DFT results

Task: estimate the hybrid DFT (HSE06) result for K2NiF4-type CdCl4Cs2 (100) (5.4 Å thin film).
Answer: IP 7.0 eV

Task: estimate the HSE06@PBE result for HfO4Sn (010) [P21/m] (5.2 Å thin film).
Answer: IP 7.3 eV

Task: estimate the r²SCAN+rVV10 result for an atomically thin sheet of Bi2GeTe4 [R-3m] (1L).
Answer: IP 5.4 eV

Task: estimate the HSE06@PBE result for the (10-10) facet of cadmoselite (CdSe) (3.8 Å thin film).
Answer: IP 6.2 eV
Experimentally, CdSe (P63mc) has an ionisation energy of 6.62 eV (photoemission).